Calculated properties

crystal, space group, measured, theory, volume [Å³/atom]
KIrF6, R-3m, -, r2SCAN, 15.0
InSbTe4, C2/m, -, PBEsol, 30.0
Tl2TiCl2Br4, C2/m, -, PET-MAD-S 1.6 (machine-learned potential), 29.6
TaNb3Se3S3, Pm, -, r2SCAN, 19.4
FeCo2Ga, Fm-3m, volume = 11.80 Å³/atom (diffraction), PET-OMat-S (machine-learned potential), 11.7
InSbS3Se, P1, -, r2SCAN, 29.7
Sc2Pt5Zn, Pbam, -, r2SCAN, 15.6
Pd3AsSe, C2/m, -, PBEsol, 17.4